Formula, Symmetry, Method, Volume per atom [Å³ per atom], lab value
Gd4S3Si, R-3m, r²SCAN, 23.0, -
LaAsO3, P21/m, HSE, 14.1, -
Ge3Mo5, I4/mcm, GGA-PBEsol, 14.8, -
4Hb-S2Ta, -, r2SCAN+rVV10, 19.3, S2Ta (Fmm2): volume 35.06 Å³/atom (diffraction)
AuTh3, Cmcm, r2SCAN+rVV10, 29.2, -
AcIr2In2, P4/nmm, r2SCAN+rVV10, 22.6, -
Ca2O3Sc, Immm, r²SCAN, 12.6, -
AgRhTm4, F-43m, r²SCAN, 23.9, -